When NbS2 [R-3m] (-0.5% biaxial strain in the (0001) plane) is calculated with r²SCAN+D3(BJ), the volume is 19.6 A^3/atom.
When Al3NP2 [P6_3mc, hexagonal] is calculated with DFT (PBEsol), the volume is 16.8 A^3/atom.
When WRuAg2 [Ama2, orthorhombic] is calculated with DFT (PBEsol), the volume is 15.7 A^3/atom.
We ran HSE06 hybrid DFT on ordered Zr1.5Ti1.5C2 [C2, monoclinic] and found that its volume is 13.6 A^3/atom.
We ran DFT-LDA on cubic magnesium stannide and found that its volume is 24.6 A^3/atom. When it is measured, the volume is 25.80 Å³/atom (diffraction).
We ran DFT-LDA on Cu2YGaS4 [I-4, tetragonal] and found that its volume is 19.8 A^3/atom.
When zinc-blende mercury selenide [F-43m, cubic] is calculated with r2SCAN meta-GGA, the volume is 29.7 A^3/atom. Measurements on HgSe (F-43m) find a volume of 28.07 Å³/atom (diffraction).
We ran DFT-LDA on Ta2NbRu [P4/mmm] (-0.75% biaxial strain in the (100) plane) and found that its volume is 15.9 A^3/atom.
We ran PET-MAD-S 1.6 (machine-learned potential) on BaYSe2F [P4/mmm] (-2% biaxial strain in the (001) plane) and found that its volume is 26.4 A^3/atom.
When Sc4Au3In [R-3m] (at 3 GPa) is calculated with vdW-DF3-opt2, the volume is 19.3 A^3/atom.
When Sc5Al3N8 [R-3m] is calculated with DFT (PBEsol), the volume is 10.1 A^3/atom.
When PdNi2Sn [P4/mmm] is calculated with PET-OMat-S (machine-learned potential), the volume is 14.2 A^3/atom.
When In2Ga2N3As [Pmm2] (+3.6% biaxial strain in the (010) plane) is calculated with DFT-LDA, the volume is 16.2 A^3/atom.
We ran MACE-MPA-0 (machine-learned potential) on CaO3 [Aea2] and found that its volume is 12.5 A^3/atom.
When YTiNO2 [I212121] is calculated with r²SCAN+D3(BJ), the volume is 11.4 A^3/atom.
We ran HSE06 hybrid DFT on Ru2Si [Fm-3m, cubic] (at 8 gigapascals) and found that its volume is 13.9 A^3/atom.
We ran DFT (PBEsol) on zinc oxide [R3m, rhombohedral] and found that its volume is 11.8 A^3/atom. As measured, ZnO (P63mc) has a volume of 11.90 Å³/atom (298 K, diffraction).
When LaAgSb [P-6m2, hexagonal] is calculated with HSE06 hybrid DFT, the volume is 27.2 A^3/atom.
When NiAu2Si [I-4m2] is calculated with DFT (PBEsol), the volume is 14.4 A^3/atom.
We ran DFT (PBEsol) on BaMgAs2 [P-6m2, hexagonal] and found that its volume is 27.4 A^3/atom.
We ran HSEsol on InBNP [R3m, rhombohedral] and found that its volume is 13.5 A^3/atom.
We ran DFT-LDA on HgSn [Pm-3m, cubic] and found that its volume is 23.8 A^3/atom.
We ran r2SCAN meta-GGA on CaLaRu4P4 [Cmmm, orthorhombic] and found that its volume is 17.3 A^3/atom.
We ran r2SCAN meta-GGA on CdZn3SeTe3 [Amm2, orthorhombic] and found that its volume is 28.6 A^3/atom.
When ZrTa2Rh9 [P-3m1, trigonal] is calculated with mBEEF, the volume is 14.4 A^3/atom.
We ran DFT (PBEsol) on LaY2NC2 [P-3m1] (-1% biaxial strain in the (0001) plane) and found that its volume is 16.3 A^3/atom.
When In2Al2N3P [Cm] is calculated with HISS+SOC, the volume is 14.7 A^3/atom.
We ran SevenNet-0 (machine-learned potential) on chromium diselenide [Pa-3, cubic] and found that its volume is 19.5 A^3/atom.
When BaSrPdGa [R3m, rhombohedral] (at 2 gigapascals) is calculated with DFT (PBEsol), the volume is 31.7 A^3/atom.
We ran rigid-ion Morse (force field) on rock-salt strontium oxide (-1.6% (001) biaxial strain) and found that its volume is 16.6 A^3/atom. Experimentally, unstrained SrO (Fm-3m) has a volume of 14.99 Å³/atom (diffraction).
When Na2Pd3O4 [Immm, orthorhombic] (+1% uniaxial deformation along [001]) is calculated with BLYP, the volume is 13.3 A^3/atom.
When MgBe3C8 [Immm] is calculated with r²SCAN+rVV10, the volume is 10.3 A^3/atom.